{"compound": "InFe2Sb", "space_group": "#187", "method": "MACE-MPA-0 (machine-learned potential)", "elastic constant C44 [GPa]": 38.12}
{"compound": "ZnCdO2", "space_group": "#156", "method": "MACE-MPA-0 (machine-learned potential)", "elastic constant C44 [GPa]": 20.04, "Poisson's ratio (Hill average)": 0.385, "longitudinal speed of sound in a polycrystal [km/s]": 4.861, "transverse speed of sound in a polycrystal [km/s]": 2.105, "elastic Debye temperature [K]": 289.7}
{"compound": "MoWN2", "space_group": "#156", "method": "PET-MAD-S 1.6 (machine-learned potential)", "elastic constant C44 [GPa]": 42.61}
{"compound": "Ni2PAs", "space_group": "P-6m2", "method": "PET-OMat-S (machine-learned potential)", "elastic constant C44 [GPa]": 54.83, "Poisson's ratio (Hill average)": 0.355, "longitudinal speed of sound in a polycrystal [km/s]": 5.576, "transverse speed of sound in a polycrystal [km/s]": 2.645, "elastic Debye temperature [K]": 372.7}
{"compound": "HgCd3STe3", "space_group": "#160", "method": "Stillinger-Weber (force field)", "elastic constant C44 [GPa]": 19.24, "Poisson's ratio (Hill average)": 0.302, "longitudinal speed of sound in a polycrystal [km/s]": 3.453, "transverse speed of sound in a polycrystal [km/s]": 1.838, "elastic Debye temperature [K]": 193.7}
{"compound": "NbTiHfN3", "space_group": "#107", "method": "PET-OMat-S (machine-learned potential)", "elastic constant C44 [GPa]": 71.16, "Poisson's ratio (Hill average)": 0.301, "longitudinal speed of sound in a polycrystal [km/s]": 6.759, "transverse speed of sound in a polycrystal [km/s]": 3.606, "elastic Debye temperature [K]": 540.6}
{"compound": "GaAlNP", "space_group": "R3m", "method": "PBE", "elastic constant C44 [GPa]": 52.04, "Poisson's ratio (Hill average)": 0.304, "Vickers hardness (empirical estimate) [GPa]": 6.873, "longitudinal speed of sound in a polycrystal [km/s]": 6.617, "transverse speed of sound in a polycrystal [km/s]": 3.513, "elastic Debye temperature [K]": 464.4}
{"compound": "GaInS3", "space_group": "#161", "method": "PET-OMAD-S (machine-learned potential)", "elastic constant C44 [GPa]": 15.81, "Poisson's ratio (Hill average)": 0.352, "longitudinal speed of sound in a polycrystal [km/s]": 4.932, "transverse speed of sound in a polycrystal [km/s]": 2.359, "elastic Debye temperature [K]": 291.4}
{"compound": "Sn2S3Se", "space_group": "#166", "method": "PET-OMAD-S (machine-learned potential)", "elastic constant C44 [GPa]": 23.09, "Poisson's ratio (Hill average)": 0.227, "longitudinal speed of sound in a polycrystal [km/s]": 3.931, "transverse speed of sound in a polycrystal [km/s]": 2.337, "elastic Debye temperature [K]": 268.3}
{"compound": "corundum (Al2O3)", "method": "MACE-MPA-0 (machine-learned potential)", "elastic constant C44 [GPa]": 131.8, "Poisson's ratio (Hill average)": 0.243, "longitudinal speed of sound in a polycrystal [km/s]": 10.46, "transverse speed of sound in a polycrystal [km/s]": 6.091, "elastic Debye temperature [K]": 976.8, "measured": "C44 = 147 GPa (trigonal, single crystal, 298 K, adiabatic), Poisson's ratio = 0.24 (cutting tool ceramic), longitudinal speed of sound = 10.52 km/s (corundum, ceramic), transverse speed of sound = 6.373 km/s (corundum, polycrystal, 298 K, ultrasonic interferometry), Debye temperature = 1034 K (corundum)"}
{"compound": "Ni", "method": "PBEsol", "elastic constant C44 [GPa]": 153.3, "largest spin moment on one atom [μB]": 0.624, "Poisson's ratio (Hill average)": 0.293, "longitudinal speed of sound in a polycrystal [km/s]": 6.380, "transverse speed of sound in a polycrystal [km/s]": 3.451, "elastic Debye temperature [K]": 525.8, "measured": "C44 = 124.7 GPa (fcc), ordered moment = 0.6 μB (for Ni, reduced to saturation at 0 K), Poisson's ratio = 0.31 (polycrystal, 295 K), longitudinal speed of sound = 5.6 km/s (approximate), transverse speed of sound = 3 km/s (approximate), Debye temperature = 456 K (bulk)"}
{"compound": "HfTi2C3", "space_group": "P-3m1", "method": "MACE-MPA-0 (machine-learned potential)", "elastic constant C44 [GPa]": 204.6, "Poisson's ratio (Hill average)": 0.200, "longitudinal speed of sound in a polycrystal [km/s]": 8.062, "transverse speed of sound in a polycrystal [km/s]": 4.938, "elastic Debye temperature [K]": 729.0}
{"compound": "Ni3Co6V2Ta", "space_group": "#166", "method": "SevenNet-0 (machine-learned potential)", "elastic constant C44 [GPa]": 51.21, "highest zone-centre vibration of the computed cell [cm⁻¹]": 288.8, "energy of mixing from VCo2Ni and TaCo2Ni in the R-3m structure [meV/atom]": 25.44, "Poisson's ratio (Hill average)": 0.372, "longitudinal speed of sound in a polycrystal [km/s]": 5.561, "transverse speed of sound in a polycrystal [km/s]": 2.507}
{"compound": "Pt2Zr2GeSi", "space_group": "#160", "method": "PET-OMat-S+D3(BJ) (machine-learned potential)", "elastic constant C44 [GPa]": 58.12}
{"compound": "In2CTe", "space_group": "#160", "method": "PET-MAD-S 1.6 (machine-learned potential)", "elastic constant C44 [GPa]": 15.46}
{"compound": "ZrMnO3", "space_group": "#161", "method": "PET-OMat-S (machine-learned potential)", "remark": "not the ground state", "elastic constant C44 [GPa]": 67.41, "Poisson's ratio (Hill average)": 0.321, "longitudinal speed of sound in a polycrystal [km/s]": 6.920, "transverse speed of sound in a polycrystal [km/s]": 3.555, "elastic Debye temperature [K]": 510.2}
{"compound": "Nb3CN2", "space_group": "#187", "method": "SevenNet-l3i5 (machine-learned potential)", "elastic constant C44 [GPa]": 134.1}
{"compound": "Ga2In4As5Sb", "space_group": "#156", "method": "PET-OMat-S (machine-learned potential)", "elastic constant C44 [GPa]": 23.52, "Poisson's ratio (Hill average)": 0.269, "Vickers hardness (empirical estimate) [GPa]": 4.002}
{"compound": "NiFeSe2", "space_group": "#164", "method": "MACE-MPA-0 (machine-learned potential)", "elastic constant C44 [GPa]": 23.16, "Poisson's ratio (Hill average)": 0.360, "longitudinal speed of sound in a polycrystal [km/s]": 3.517, "transverse speed of sound in a polycrystal [km/s]": 1.646, "elastic Debye temperature [K]": 219.8}
{"compound": "Al6NiRu", "space_group": "#187", "method": "PET-OMat-S (machine-learned potential)", "elastic constant C44 [GPa]": 44.31, "Poisson's ratio (Hill average)": 0.338, "longitudinal speed of sound in a polycrystal [km/s]": 6.469, "transverse speed of sound in a polycrystal [km/s]": 3.200, "elastic Debye temperature [K]": 433.1}
{"compound": "Sn6CuAu2Ag3", "space_group": "#148", "method": "PET-OMAD-S (machine-learned potential)", "elastic constant C44 [GPa]": 26.68, "highest zone-centre vibration of the computed cell [cm⁻¹]": 185.2, "Poisson's ratio (Hill average)": 0.373, "longitudinal speed of sound in a polycrystal [km/s]": 3.271, "transverse speed of sound in a polycrystal [km/s]": 1.473, "elastic Debye temperature [K]": 176.9}
{"compound": "Hf3As2S3", "space_group": "#189", "method": "r²SCAN", "remark": "doubtful: the cell is unstable against strain in DFT", "elastic constant C44 [GPa]": 2.69, "Poisson's ratio (Hill average)": 0.389}
{"compound": "MoTiN2", "space_group": "#187", "method": "PET-OMAD-S (machine-learned potential)", "elastic constant C44 [GPa]": 158.2}
{"compound": "Sc2YN3", "space_group": "#139", "method": "PET-OMAD-S+D3(BJ) (machine-learned potential)", "elastic constant C44 [GPa]": 144.0, "Poisson's ratio (Hill average)": 0.185, "longitudinal speed of sound in a polycrystal [km/s]": 8.825, "transverse speed of sound in a polycrystal [km/s]": 5.487, "elastic Debye temperature [K]": 786.8}